Computed values

orthorhombic Ba$_2$PbO$_4$ (barium orthoplumbate) [Pbam], keeping the Sr$_2$PbO$_4$ lattice by RPBE → electron effective mass 0.48 m_e
rhombohedral F12 Pd1 Pt1 Rb4 [R$\bar{3}$m], -0.8% (0001) biaxial strain by PET-OMat-S (machine-learned potential) → volume 19 Å³/atom
CdSnO3 [R-3], on the lattice of CoSnO3 by r2SCAN → calculated band gap 2.4 eV [expt.: unstrained CdSnO3 (ilmenite, R-3): band gap 3.07 eV]
rhombohedral Mg1 S3 Sn1 [R3m] by vdW-DF-C09 → calculated band gap 0.0 eV
orthorhombic Co1 Hf2 Pt3 Si4 [C222] by r²SCAN+rVV10 → magnetic moment 0.1 μB/atom
Ti3C2Si [P63/mmc], -0.5% uniaxial strain along [1-100] by PET-OMat-S (machine-learned potential) → volume 12 Å³/atom [expt.: unstrained Ti3C2Si (P63/mmc): volume 11.96 Å³/atom (diffraction)]
orthorhombic Bi1 K1 O7 V2 [Pmc2$_1$] by PBE+U → magnetic moment 0.0 μB/atom
orthorhombic O4 Ti1 W1 [Cmmm], uniaxial ε_[001] = +1%, ε$_⊥$ = 0 by PBE → density of states within about 0.2 eV of the Fermi level 0.656 states/eV per atom, energy relative to the unstrained cell 1.292 meV/atom, uniaxial stress, positive in tension 3.660 GPa
orthorhombic Al1 As2 I2 V1 [Amm2] by PBE+D3(BJ) → longest distance from Al to its first shell of neighbours 2.550 Å
cubic Al1 Mo1 Ti1 W1 [F$\bar{4}$3m] by PBEsol → volume 15 Å³/atom
tetragonal C2 Ge1 Mn6 Zn1 [P4/mmm] by LDA → volume 10 Å³/atom
CrCuO2 [R-3m], at 10 GPa by PBEsol → magnetic moment 0.8 μB/atom
wurtzite magnesium telluride, -2% (11$\bar{2}$0) biaxial strain by HSE03 → calculated smallest direct gap 3.061 eV [expt.: unstrained MgTe (β, wurtzite, P63mc): band gap 3.49 eV (direct)]
orthorhombic SrTiO$_3$ (strontium titanium oxide) [Amm2], keeping the BaTiO$_3$ lattice by SCAN → electron effective mass 0.80 m_e [expt.: SrTiO3 (phase not stated): electron mass 5 m_e (1.4e+20 carriers per cm³, 0.3 to 4 K, density-of-states, all ellipsoids, n-type, electronic heat capacity)]
trigonal ordered Cd$_{0.5}$Hg$_{0.5}$Te [P3m1], P3m1 ordering, 12% unlike pairs by Stillinger-Weber (force field) → energy relative to the P3m1 order with 38% unlike pairs 0.002 meV/atom
tetragonal O6 Pb2 Sn1 Ti1 [P4/mmm], under 12 GPa by PBEsol → lattice constant a 3.929 Å, lattice constant c 7.816 Å, density 9.314 g/cm³, mean distance to the nearest neighbour 2.092 Å, shortest distance from Sn to its first shell of neighbours 1.965 Å, longest distance from Sn to its first shell of neighbours 2.023 Å
rhombohedral ordered In$_{0.5}$Ga$_{0.5}$Se [R3m], +3.6% axial strain in the [11$\bar{2}$0] direction by HSE06@PBE → calculated smallest direct gap 0.496 eV
monoclinic ordered Ga$_{0.75}$Al$_{0.25}$N [Pm], -2.25% (001) biaxial strain by GW (G0W0 from PBE) → calculated band gap 3.9 eV [expt.: Ga0.75Al0.25N (alloy): optical gap 4.2 eV (film, nanostructure, 10 K, approximate absorption edge, waveguide layer in GaN quantum dot heterostructure, photoluminescence excitation)]
monoclinic B2 Mg1 O6 Sr2 [C2/m] by PBEsol → formation energy -2.9 eV/atom
rhombohedral Br1 Hg2 P1 [R3m], keeping the Hg$_2$PCl lattice by PBEsol → mean distance to the nearest neighbour 2.536 Å, mean distance from the Br site to its 4 nearest neighbours 2.902 Å
monoclinic ZnAl$_2$Se$_4$ (zinc aluminum selenide) [C2] by PET-OMAD-S (machine-learned potential) → volume 24 Å³/atom [expt.: ZnAl2Se4 (I-4): volume 23.58 Å³/atom (diffraction)]
SrCaMn2Bi4 [P4mm], -2.4% uniaxial strain along [100] by PBE (remark: not the ground state; doubtful) → density of states within about 0.2 eV of the Fermi level 0.698 states/eV per atom
ScAl2N3 [P63mc], on the lattice of GaAl2N3 by r2SCAN → electron effective mass 0.87 m_e
Al3B5N8 [Pmm2] by HSE06@PBE → calculated band gap 4.3 eV